Simulation summary

| formula | space group | system | method | remark | V/N [Å^3/atom] | measured |
|---|---|---|---|---|---|---|
| BaSrCu4 | P6/mmm | - | PET-OMat-S (machine-learned potential) | - | 23.4 | - |
| CdZnI3Br | P1 | - | HSE06+D3(BJ) | - | 36.1 | - |
| tetragonal Ag2CdSiS4 | I-42m | - | r2SCAN | - | 22.3 | - |
| Nb3Ru | P4/mmm | - | OFR2 | - | 16.6 | - |
| cubic CaPdBi | F-43m | - | PET-OMAD-S (machine-learned potential) | - | 24.9 | - |
| orthorhombic SiH3I | Pmn2_1 | - | PET-MAD-S 1.6+D3(BJ) (machine-learned potential) | - | 21.2 | SiH3I (P21/c): volume = 19.59 Å³/atom (diffraction) |
| tetragonal Ba2SeH2 | I4/mmm | +1% (100) biaxial strain | HISS | - | 24.5 | - |
| Mg3HgS3Se | Cm | - | PET-MAD-S 1.6 (machine-learned potential) | - | 24.4 | - |
| tetragonal AlGe2Sb | I-42d | +0.8% (001) biaxial strain | HSE06 | - | 26.7 | - |
| tetragonal ordered In0.5Al0.5P | P-4m2 | +2% (001) biaxial strain | PET-OMat-S+D3(BJ) (machine-learned potential) | - | 23.1 | - |
| Si (elemental silicon) | - | - | GFN1-xTB (tight binding) | - | 22.0 | volume = 20.02 Å³/atom (298 K, diffraction) |
| LaCo2SbAs | Fmm2 | - | HSE12s | doubtful: it relaxed to a cell whose proportions differ from the given one's by over 8% | 21.2 | - |
| tetragonal MnFeZn4 | P4/mmm | +0.8% strain applied along the [100] axis | PBEsol | - | 12.8 | - |
| rhombohedral Ga3AlP2As2 | R3m | +3% (11-20) biaxial strain | r2SCAN | - | 22.5 | - |
| orthorhombic BaCaIrAgN | Imma | -1% (001) biaxial strain | HISS+SOC | - | 22.3 | - |
| Ag3VTe4 | P-43m | - | PET-OMAD-S+D3(BJ) (machine-learned potential) | - | 28.5 | - |
| Cs2Rb2Li2BiSb | Pm | - | r2SCAN+D3(BJ)-ATM | - | 41.3 | - |
| BaSrPb2O6 | I-42m | - | PBEsol | - | 15.2 | - |
| Ta8Pd | I4/mmm | - | OFR2 | - | 17.4 | - |
| WZ indium(III) phosphide | - | - | LDA | - | 24.6 | InP (F-43m): volume = 25.41 Å³/atom (diffraction) |
| B2 PdAl | Pm-3m | - | HSE06 | - | 14.2 | - |
| TiMoRu3Ni3 | P4mm | - | revTPSS | - | 12.7 | - |
| monoclinic TiB3N4 | Pm | - | r2SCAN | - | 7.8 | - |
| tetragonal K2SCl4 | I4/mmm | - | WC | - | 28.6 | - |